DFT results

When HgBe3S2Te2 [P3m1] is calculated with r2SCAN, the volume is 23 Å^3/atom.

We ran PBEsol on Mn3SnGe2 [P6/mmm] and found that its formation energy from the elements is -0.1 eV per atom.

When ordered AlP0.75As0.25 [P3m1] is calculated with PBEsol, the elastic stiffness c13 is 43.22 GPa, the elastic stiffness c33 is 165.1 GPa, the elastic stiffness c44 is 34.38 GPa, the VRH Poisson's ratio is 0.281, the calculated Vickers hardness (empirical relation) is 6.412 GPa and the aggregate compressional wave velocity VP is 7.165 km/s.

We ran optB88-vdW on ordered Sc2Mo0.5W0.5N4 [F222] (remark: doubtful: it includes the strain energy of another functional's geometry) and found that its E_mix (ref. Sc2WN4 and Sc2MoN4, both Fddd) is 0.149 meV/atom.

We ran rSCAN on Y4AgIn [P4/mmm] and found that its D(E) averaged from about 0.2 eV below to about 0.2 eV above EF is 1.250 states/eV per atom.

We ran vdW-DF2 on SrO2 [Immm] (remark: without LO-TO splitting) and found that its maximum zone-center phonon frequency (no LO-TO splitting) is 757 1/cm. In experiments on SrO2 (I4/mmm), the highest zone-centre phonon is 865 cm⁻¹ (powder, Raman).

We ran LDA on CsCl-type CoSi [Pm-3m] (-2.25% biaxial strain in the (001) plane) (remark: without LO-TO splitting) and found that its maximum zone-center phonon frequency (no LO-TO splitting) is 300 1/cm. In the lab, unstrained CoSi (P213) shows a highest zone-centre phonon of 420 cm⁻¹ (single crystal, infrared reflectivity).

When CaGeTe2 [R-3m] is calculated with PET-MAD-S 1.6 (machine-learned potential), the volume is 30 Å^3/atom.

When AlBP2 [P3m1] (at 10 GPa) is calculated with r2SCAN, the cell length a is 3.404 Å, the lattice parameter c is 5.877 Å, the mass per unit volume is 2.808 g/cm³, the mean nearest-neighbour distance is 2.041 Å, the minimum first-shell coordination distance d_min of Al is 2.216 Å and the longest Al–neighbour distance in the first coordination sphere is 2.312 Å.

We ran rVV10 on MnGe2I6 [C2/m] and found that its lowest zone-centre optic mode frequency (negative when imaginary) is 35.59 1/cm.

We ran optB88-vdW on ordered Ba0.5Sr0.5Zn0.5Cd1.5AlSi [P1] (remark: doubtful: it includes the strain energy of another functional's geometry) and found that its E_mix (ref. Sr2ZnCd3Al2Si2 and Ba2ZnCd3Al2Si2, both C2) is 4.011 meV/atom.

We ran PET-OMat-S (machine-learned potential) on Ta2VC [P63/mmc] and found that its formation energy from the elements is -0.3 eV per atom.